Computed values

| crystal | space group | case | experiment | method | remark | result |
|---|---|---|---|---|---|---|
| Rh₂Ir | I4/mmm | - | - | PET-OMat-S (machine-learned potential) | - | heat of formation -0.02 eV/atom |
| Ru₂Ni | P3̄m1 | - | - | HSE06 | doubtful: it includes the strain energy of another functional's geometry | heat of formation 0.27 eV/atom |
| MgWO4 | P21/c | - | - | PBEsol | - | Voigt–Reuss–Hill shear modulus 8.10 GPa; E_VRH 20.81 GPa; Poisson's ratio from the Hill-averaged bulk and shear moduli 0.284; polycrystalline longitudinal sound velocity 3.107 km/s; polycrystalline transverse sound velocity 1.706 km/s |
| BaHBrCl | Pm | +0.5% biaxial strain in the (001) plane | - | r2SCAN | without LO-TO splitting | highest Γ-point phonon frequency 4379 1/cm |
| Zn₂Hg₂BeTe₅ | R3m | - | - | PBEsol | - | minimum optical phonon frequency ω_min at the Γ point (imaginary modes negative) 18.72 1/cm |
| SnMoTi₂ | Cmcm | - | - | PET-OMat-S (machine-learned potential) | - | Voigt–Reuss–Hill shear modulus 60.14 GPa; E_VRH 156.9 GPa; Poisson's ratio from the Hill-averaged bulk and shear moduli 0.305; polycrystalline longitudinal sound velocity 5.370 km/s; polycrystalline transverse sound velocity 2.845 km/s; Debye temperature from elastic constants 365.7 K |
| Hf₃NbC₄ | Pmmm | - | - | PBEsol | - | cell volume per atom 11.9 Å3/atom |
| Zr₂ScAl | Pmm2 | - | - | LDA | - | density of states within about 0.2 eV of the Fermi energy 1.098 states/eV per atom; Fermi velocity averaged over the Fermi surface 2.477 10⁵ m/s |
| Cu2AlGaS4 | I-4 | - | - | WC | - | heat of formation -0.74 eV/atom |
| Te₂SeSO₈ | Cm | +3% biaxial strain in the (010) plane, other dimensions held | - | DD-r2SCANH | - | calculated bandgap 5.21 eV |
| Ag₂LaSrAs₂ | P3̄m1 | - | - | r2SCAN | - | density of states within about 0.2 eV of the Fermi energy 0.355 states/eV per atom |
| ZnTe | P6422 | -1.2% biaxial strain in the (11-20) plane | unstrained ZnTe (F-43m): volume 28.08 Å³/atom (diffraction) | SevenNet-0+D3(BJ) (machine-learned potential) | - | cell volume per atom 25.1 Å3/atom |
| Al₂AgZr | P4/mmm | - | - | SCAN+rVV10 | - | heat of formation -0.44 eV/atom |
| Al₄CdAs₄S | R3m | +1.5% biaxial strain in the (0001) plane, other dimensions held | - | r2SCAN | - | nearest-neighbor distance averaged over all atoms 2.452 Å; shortest Cd–neighbor distance in the first coordination shell 2.600 Å; largest Cd–ligand distance in the first coordination shell 2.602 Å |
| AgTi₂ZrN | P4/mmm | - | - | vdW-DF3-opt2 | - | cell volume per atom 15.2 Å3/atom |
| Zn₂RbBO₃Br₂ | R32 | - | - | PBEsol | - | m_h* (harmonic average over directions) 2.147 m₀; Voigt–Reuss–Hill shear modulus 13.09 GPa; E_VRH 34.76 GPa; elastic stiffness constant C11 86.60 GPa; elastic stiffness constant C12 36.10 GPa |